First-principles data

SevenNet-l3i5 (machine-learned potential) gives MgTiGeO5 (Amm2) a lowest zone-center optical phonon frequency (negative if imaginary) of 109.1 cm⁻¹.

DFT (LDA) gives Ba$_{4}$ICl$_{7}$ (Pm, #6) a bulk modulus B of 41 GPa.

optB86b-vdW gives InGa3Se3S (P3m1) (remark: doubtful: it includes the strain energy of another functional's geometry) a ΔE$_{f}$ of -0.56 eV/atom.

PBE+D3(BJ) predicts that WMoS$_{4}$ (Pm, #6) has a cell parameter a of 5.466 Å, a lattice parameter b of 3.155 Å, a c-axis length of 6.280 Å, a mass per unit volume of 6.537 g/cm3, an average nearest-neighbor distance of 2.401 Å and a lattice parameter β (conventional cell) of 106.9 degrees.

DFT-HSE06 gives SrZnF$_{4}$ (P4/mmm, #123) a theoretical minimum direct band gap of 6.535 eV.

DFT-PBEsol predicts that LaFeGe3 (I4mm) has a cell parameter a of 4.303 Å, a c-axis length of 9.876 Å, a mass per unit volume of 7.496 g/cm3 and an average nearest-neighbor distance of 2.453 Å. In the lab, LaFeGe3 (I4mm) shows a = 4.368, c = 9.985 Å (powder X-ray diffraction).

GFN1-xTB (tight binding) gives Co$_{4}$GeSi$_{3}$ (P2$_{1}$, #4) a V/N of 11.6 A^3/atom.

PBE+D3(BJ) gives ReMo2WS8 (P-6m2) (+2% uniaxial strain along [11-20]) a V/N of 17.4 A^3/atom.

PET-OMat-S (machine-learned potential) gives PbSi$_{5}$C$_{6}$ (P3m1, #156) a C44 of 107.0 GPa.

DFT-PBE predicts that Ba$_{4}$Cd$_{3}$Cr$_{2}$As$_{6}$ (Cmcm, #63) has a total magnetic moment per atom of 0.00 μB per atom.

PET-OMAD-S (machine-learned potential) gives In3Ga4As7 (R3m) a lowest zone-center optical phonon frequency (negative if imaginary) of 26.50 cm⁻¹.

DFT-PBE gives W$_{3}$MoO$_{12}$ (Amm2, #38) a ΔE$_{f}$ of -2.10 eV/atom.

PBE+D3(BJ) predicts that Al$_{2}$TeSe (R3m, #160) (remark: without LO-TO splitting) has a highest phonon wavenumber at q = 0 (without LO–TO splitting) of 447 cm⁻¹.

PET-OMat-S (machine-learned potential) gives Al8As7Sb (Pm) (+1% biaxial strain in the (001) plane) an energy difference ΔE with respect to the unstrained lattice of 1.829 meV/atom and a mean in-plane stress σ$_{∥}$ (positive = tensile) of 1.188 GPa.

GFN1-xTB (tight binding) gives WS3 (P6/mmm) a V/N of 27.6 A^3/atom.

DFT-PBEsol gives a sheet of BiSb5Se3Te6 (+1.5% uniaxial strain along a shortest lattice vector, other dimensions held) a direction-averaged hole mass m$_{h}$ (harmonic mean) of 0.407 m_e, an energy difference ΔE with respect to the unstrained lattice of 1.392 meV/atom and a 2D uniaxial stress σ (positive in tension) of 0.985 N/m.